* Hf<sub>2</sub>Pd<sub>12</sub>Cu<sub>2</sub>I<sub>3</sub> (No. 115): r2SCAN+rVV10 density 10.04 g/cm³, energy above the convex hull of competing phases 117 meV/atom, atomization energy per atom 4.56 eV/atom, electronic DOS g(E<sub>F</sub>) 0.49 per eV per atom
* PrLuO<sub>3</sub> perovskite: r2SCAN+rVV10 effective mass of electrons 1.85 m_e
* Zr<sub>3</sub>AlGe<sub>2</sub>Si<sub>3</sub> (301) surface (No. 63): r²SCAN vacuum work function 4.02 eV
* GeNb<sub>2</sub>Se<sub>4</sub> (No. 14): r2SCAN+rVV10 mean atomic volume 22.3 Å³/atom
* WCo<sub>3</sub>Ni<sub>2</sub> (No. 189): r²SCAN (remark: the magnetic order is undecided) net spin moment 0.85 μB/atom
* Cs<sub>2</sub>TiO<sub>3</sub> (cesium metatitanate) (No. 63): r2SCAN+rVV10 enthalpy of formation -2.65 eV/atom
* Ag<sub>3</sub>AuSe<sub>2</sub> (No. 214): HSE computed bandgap energy 0.93 eV; vs experimental value: band gap = 0.9 eV (powder, diffuse reflectance)
* SrB<sub>3</sub>C<sub>3</sub> (321) surface (No. 223): r²SCAN γ<sub>surf</sub> 0.75 J m-2